RbScO2 (P63/mmc) (-1% uniaxial strain along [1-100]) was studied in DFT-r2SCAN, where its volume equals 14.5 Å³/atom. Experiment gives unstrained RbScO2 (P63/mmc) a volume of 14.63 Å³/atom (diffraction).
Within SevenNet-l3i5 (machine-learned potential), AgBi3O6 (No. 10) is found to have a volume of 15.8 Å³/atom.
Al3GaSnSb2Te (Cm) was studied in DFT-HSE06, where its volume equals 29.8 Å³/atom.
BiSbS3 (No. 31) was studied in rVV10, where its volume equals 25.8 Å³/atom.
BiYO3 (R-3) was studied in rVV10, where its volume equals 15.9 Å³/atom.
La4Se3S3 (Pmc21) was studied in DFT-PBEsol, where its volume equals 25.6 Å³/atom.
Within BEEF-vdW, SrPbCu2As2 (P-3m1) is found to have a volume of 22.9 Å³/atom.
CoIr3Sb4Te4 (R3) (-1.2% biaxial strain in the (0001) plane) was studied in DFT-HSE06, where its volume equals 21.1 Å³/atom.
Within DFT (LDA), NiAl4Ge (No. 123) is found to have a volume of 16.3 Å³/atom.
Within MACE-MPA-0 (machine-learned potential), sodium ozonide (No. 4) is found to have a volume of 14.9 Å³/atom. Experimentally, NaO3 (Imm2) has a volume of 13.33 Å³/atom (diffraction).
Within DFT (LDA), Ga2B2AsP3 (Pm) is found to have a volume of 15.7 Å³/atom.
Within DFT-PBEsol, ZrTiPdIn (No. 99) is found to have a volume of 18.1 Å³/atom.
Within SevenNet-l3i5 (machine-learned potential), Y2Cu2Sn2Se5S (No. 1) is found to have a volume of 24.3 Å³/atom.
Sc6YBiO12 (R-3) was studied in DFT-r2SCAN, where its volume equals 13.0 Å³/atom.
NbV3Ni8 (No. 71) (-0.5% (001) biaxial strain) was studied in CHGNet 0.3.0 (machine-learned potential), where its volume equals 11.9 Å³/atom.
W3Mn (No. 65) was studied in r2SCAN+rVV10, where its volume equals 15.0 Å³/atom.
Within DFT-r2SCAN, hexagonal lithium phosphide (No. 194) (at 6 gigapascals) (remark: doubtful) is found to have a volume of 12.9 Å³/atom. Experimentally, Li3P (P63/mmc) at ambient pressure has a volume of 14.63 Å³/atom (167 K, diffraction).
Within DFT (LDA), KBrCl2 (R-3m) is found to have a volume of 25.4 Å³/atom.
calcium tungstate (No. 88) (at 12 gigapascals) was studied in DFT-r2SCAN, where its volume equals 11.6 Å³/atom. Experiment gives CaWO4 (I41/a) at ambient pressure a volume of 13.04 Å³/atom (298 K, diffraction).
Mn3FeRu2Ni3Ga3 (Imm2) was studied in DFT-r2SCAN, where its volume equals 12.4 Å³/atom.
Within DFT-r2SCAN, Ba2SrMg2As4 (C2/m) is found to have a volume of 28.6 Å³/atom.
Within PET-MAD-S 1.6 (machine-learned potential), LaRu2SiAs (No. 107) (+1% (001) biaxial strain) is found to have a volume of 18.3 Å³/atom.
Within DFT-PBEsol, AgCoS2 (No. 166) is found to have a volume of 16.5 Å³/atom.
LuTaO4 (P2/c) was studied in MACE-MPA-0 (machine-learned potential), where its volume equals 12.6 Å³/atom. Measurements on LuTaO4 (P2/c) find a volume of 11.92 Å³/atom (diffraction).
Y6SnSiC2 (Fm-3m) was studied in DFT-HSE06, where its volume equals 22.6 Å³/atom.
TiVB4 (No. 191) (superlattice with a 2 + 2 repeat) was studied in DFT-r2SCAN, where its volume equals 8.1 Å³/atom.
Within r2SCAN+D3(BJ)-ATM, ordered MgS0.8Te0.2 (No. 119) (+2% (001) biaxial strain) is found to have a volume of 24.4 Å³/atom.
WMo (Fd-3m) was studied in PET-OMAD-S (machine-learned potential), where its volume equals 15.5 Å³/atom.
RuCuAl2 (No. 186) was studied in LAK, where its volume equals 14.7 Å³/atom.
Within MS-B86bl, Hf2AlN (No. 166) is found to have a volume of 15.7 Å³/atom.
Within DFT-PBEsol, ordered GaP0.5Sb0.5 (No. 160) is found to have a volume of 24.2 Å³/atom.
Within r2SCAN+rVV10, L12 NbRu3 is found to have a volume of 14.5 Å³/atom.